Sc₂GeSe₄ (R3m), Br substituting for Se (BrSe) (site 1 of 4), 1 in every 16 substituted / HSE06 / theoretical largest gap near E_F: 0.650 eV / theoretical energy of the lowest unoccupied state relative to the highest occupied state: 0.000 eV
LiO (lithium peroxide) (C2/m) / HSE06 / theoretical largest gap near E_F: 5.076 eV / theoretical energy of the lowest unoccupied state relative to the highest occupied state: 5.076 eV [lab value: LiO (P63/mmc): optical gap = 3.0 eV (powder, 295 K, UV/Vis diffuse reflectance)]
Na₂BiSbTe₄ (P2/m) / DD-RSH-CAM / theoretical largest gap near E_F: 1.290 eV / theoretical energy of the lowest unoccupied state relative to the highest occupied state: 1.290 eV
orthorhombic CuGeO3 (Pmma), Ru substituting for Ge, 12.5% Ru / HSE06 (remark: not the ground state) / theoretical largest gap near E_F: 2.201 eV / theoretical energy of the lowest unoccupied state relative to the highest occupied state: 2.201 eV / net magnetic moment of the simulation cell (spin only): 7.999 μ_B / maximum atom-resolved spin moment: 0.755 μ_B [lab value: undoped CuGeO3 (Pmma): optical gap = 3.5 eV (roughly, at an unstated temperature, from the absorption edge)]
MgAl₂Se₄ (P4̄2m), neutral Mg-site vacancy (VMg), cell size N_atoms = 28 / HSE06 (remark: doubtful) / theoretical largest gap near E_F: 1.398 eV
calcite-type iron borate / DD-RSH-CAM / theoretical largest gap near E_F: 4.941 eV / theoretical energy of the lowest unoccupied state relative to the highest occupied state: 4.941 eV / maximum atom-resolved spin moment: 4.434 μ_B [lab value: ordered moment = 4.7 μB (for Fe, 77 K)]
NaMg₇C₁₂ (P1̄), well-separated dopants / LDA (remark: doubtful: the cells may be in different spin or electronic states, so their differences needn't come from the stated change) / theoretical largest gap near E_F: 1.529 eV
SnGe₆Se₃Te₄ (Cm) / r2SCANh / theoretical largest gap near E_F: 0.514 eV / theoretical energy of the lowest unoccupied state relative to the highest occupied state: 0.514 eV
In6As5Sb (C2), neutral As vacancy (site 3 of 5), 36-atom cell / HSE06 / theoretical largest gap near E_F: 0.553 eV / theoretical energy of the lowest unoccupied state relative to the highest occupied state: 0.000 eV
MnPS3 (C2/m), Sn substituting for Mn, 1 in 6 / HSE03 / theoretical largest gap near E_F: 1.893 eV / theoretical energy of the lowest unoccupied state relative to the highest occupied state: 1.893 eV / net magnetic moment of the simulation cell (spin only): 5 μ_B / maximum atom-resolved spin moment: 4.476 μ_B [lab value: undoped MnPS3 (monoclinic, C2/m): band gap = 3.0 eV]
Mo2Se3Te (P3m1), neutral Mo-on-Se antisite (site 2 of 3), 24-atom cell / LDA / theoretical largest gap near E_F: 0.380 eV / theoretical energy of the lowest unoccupied state relative to the highest occupied state: 0.000 eV [lab value: Mo2Se3Te (alloy, P63/mmc): optical gap = 1.42 eV (1 layer, photoluminescence peak)]
RhTe6Br3 (R-3c), I substituting for Br, 1 in 12 / HSEsol / theoretical largest gap near E_F: 1.726 eV / theoretical energy of the lowest unoccupied state relative to the highest occupied state: 1.726 eV
LuTaO₄ (lutetium tantalate) (P2/c), Ir substituting for Lu (IrLu), 1 in every 4 substituted / HSE06 / theoretical largest gap near E_F: 3.471 eV / theoretical energy of the lowest unoccupied state relative to the highest occupied state: 3.471 eV
YSc₂GaN₄ (Pm), neutral antisite Y on the Ga sublattice (YGa), cell size N_atoms = 32 / HSE06 / theoretical largest gap near E_F: 2.832 eV / theoretical energy of the lowest unoccupied state relative to the highest occupied state: 2.832 eV
LuF₃ (lutetium fluoride) (Pm3̄m), S substituting for F (SF), 1 in every 24 substituted / r2SCAN / theoretical largest gap near E_F: 3.614 eV / theoretical energy of the lowest unoccupied state relative to the highest occupied state: 1.610 eV
InAl4P5 (Cm), Mg substituting for In, 1 in 5 / HSE06 / theoretical largest gap near E_F: 2.095 eV / theoretical energy of the lowest unoccupied state relative to the highest occupied state: 0.000 eV
hexagonal gallium nitride, Eu substituting for Ga (EuGa), 1 in every 18 substituted / HISS (remark: doubtful) / theoretical largest gap near E_F: 3.670 eV [lab value: undoped GaN (2H, P63mc): band gap = 3.39 eV (300 K)]
MnZnF₄ (Pnc2), neutral antisite Zn on the Mn sublattice (ZnMn), cell size N_atoms = 24 / r2SCAN0 (remark: not the ground state) / theoretical largest gap near E_F: 5.077 eV / theoretical energy of the lowest unoccupied state relative to the highest occupied state: 5.077 eV / net magnetic moment of the simulation cell (spin only): 15 μ_B / maximum atom-resolved spin moment: 4.478 μ_B
ScAgZrSe₄ (Imma), neutral Sc-site vacancy (VSc), cell size N_atoms = 28 / MS1 / theoretical largest gap near E_F: 0.533 eV / theoretical energy of the lowest unoccupied state relative to the highest occupied state: 0.000 eV
La₂Zr₂O₇ (lanthanum zirconate) (Fd3̄m), Eu substituting for La (EuLa), 1 in every 8 substituted / DD-r2SCANH (remark: doubtful) / theoretical largest gap near E_F: 4.138 eV
Cd2HgSe2Te (P3m1), S substituting for Te, 1 in 4 / HISS / theoretical largest gap near E_F: 0.879 eV / theoretical energy of the lowest unoccupied state relative to the highest occupied state: 0.879 eV
ZnTe (F-43m) / HSE06 / theoretical largest gap near E_F: 2.220 eV / theoretical energy of the lowest unoccupied state relative to the highest occupied state: 2.220 eV [lab value: band gap = 2.26 eV (298 K)]
Ba₅Co₅O₁₄ (P3̄m1), La substituting for Ba (LaBa) (6-fold site), 1 in every 5 substituted / HSE06 (remark: doubtful) / theoretical largest gap near E_F: 1.573 eV
Zn₇S₆Se (R3m), neutral S-site vacancy (VS) (site 6 of 6), cell size N_atoms = 42 / DD-RSH-CAM / theoretical largest gap near E_F: 3.010 eV / theoretical energy of the lowest unoccupied state relative to the highest occupied state: 3.010 eV
HgMnF₆ (R3̄) / TM / theoretical largest gap near E_F: 2.276 eV / theoretical energy of the lowest unoccupied state relative to the highest occupied state: 2.276 eV
CuAu-ordered copper indium sulfide (P4̄m2) / CAM-B3LYP / theoretical largest gap near E_F: 3.920 eV / theoretical energy of the lowest unoccupied state relative to the highest occupied state: 3.920 eV [lab value: CuInS2 (I-42d): band gap = 1.55 eV (bulk)]
MgCuVO₄ (Cmcm) / HSE06 / theoretical largest gap near E_F: 2.641 eV / theoretical energy of the lowest unoccupied state relative to the highest occupied state: 2.641 eV
beta-magnesium molybdate / sX-LDA / theoretical largest gap near E_F: 4.914 eV / theoretical energy of the lowest unoccupied state relative to the highest occupied state: 4.914 eV [lab value: band gap = 4.97 eV (single crystal, optical absorption edge)]
Cd3ZnSe3Te (Pmm2) / CAM-B3LYP / theoretical largest gap near E_F: 3.693 eV / theoretical energy of the lowest unoccupied state relative to the highest occupied state: 3.693 eV
TaNbO₅ (P2/m), neutral Nb interstitial (Nbᵢ), cell size N_atoms = 28 / OFR2 (remark: doubtful: the moment doesn't fit the electron count, so bands are partly filled on this k-mesh) / theoretical largest gap near E_F: 0.778 eV / theoretical energy of the lowest unoccupied state relative to the highest occupied state: 0.000 eV
c-boron nitride / DD-RSH-CAM / theoretical largest gap near E_F: 6.778 eV / theoretical energy of the lowest unoccupied state relative to the highest occupied state: 6.778 eV [lab value: band gap = 6.0 eV (cubic, uncertainty 0.5 eV, X-ray emission spectra)]
In3Al2AsSb4 (Imm2), neutral Sb-on-In antisite (site 3 of 3), 30-atom cell / HSE06 (remark: doubtful) / theoretical largest gap near E_F: 0.262 eV